How well do first-principles methods describe C6H3Li2N3O7 (P21)?

Volume
- calculated, r²SCAN+rVV10: 10.15 Å³/atom
- expt.: 10.73 Å³/atom (293 K, diffraction)